Calculated properties

C6H10O3 (#145), at 8 gigapascals by r2SCAN+D3(BJ) (remark: without LO-TO splitting) → highest phonon wavenumber at q = 0 (without LO–TO splitting) 3345 cm⁻¹
TiNbN2 (P4/mmm), -0.8% biaxial strain in the (001) plane by LAK → DOS near E_F (about ±0.2 eV) 0.456 states/eV per atom, average band velocity magnitude at E_F 7.931 10⁵ m/s
SnZnSCl2 (#63), uniaxial strain ∥ [001]: +1.6% by r2SCAN+rVV10 → lattice parameter a 3.774 Å, b-axis lattice constant 12.85 Å, c lattice constant 9.264 Å, calculated density 4.245 g/cm³, avg. NN distance r_NN 2.514 Å, d_min(Sn–first shell) 2.621 Å
MnLaSbO6 (#149) by HISS → magnetic moment per atom 0.33 μB/atom
Ge (P43212) by GFN1-xTB (tight binding) → CBM effective mass 0.10 mₑ [observed: Ge (Fd-3m): electron mass 0.12 mₑ (a conductivity mass)]
MgRb2IBr3 (#71) by M05-2X → calculated direct band gap 7.254 eV
titanium niobium vanadium silicide (Ti2NbVSi4) (#47) by MACE-MPA-0 (machine-learned potential) → E_form -0.43 eV per atom
C32H22Br2O2 (#2), at 2 gigapascals by HSE06+D3(BJ) → calculated direct band gap 3.676 eV
Ca4Ni4Pb intermetallic (#12) by PBEsol → cell volume per atom 21.0 Å³ per atom
Ru2Ni (C2/m) by r²SCAN → average nearest-neighbor distance at the 12-coordinate Ru site 2.615 Å
uranium cadmium oxide (UCdO4) (#65), uniaxial strain ∥ [001]: +1.6% by BEEF-vdW → cell volume per atom 15.0 Å³ per atom [observed: unstrained UCdO4 (Cmmm): volume 14.09 Å³/atom (diffraction)]
C10H4F2O2Te (#62) by r2SCAN+D3(BJ) → direction-averaged hole mass m_h (harmonic mean) 3.928 mₑ
titanium monophosphide (#225) by BLYP → cell volume per atom 16.4 Å³ per atom
FeCuBr2I2 (#1) by r²SCAN → lattice parameter a 6.003 Å, b-axis lattice constant 6.027 Å, c lattice constant 6.886 Å, calculated density 4.381 g/cm³, avg. NN distance r_NN 2.445 Å
iron gallium germanide (Fe6GaGe) (#187) by N12 → calculated bandgap energy 0.00 eV
AlGa3N3P (#6) by PET-MAD-S 1.6 (machine-learned potential) → θ_D from elastic constants 575.4 K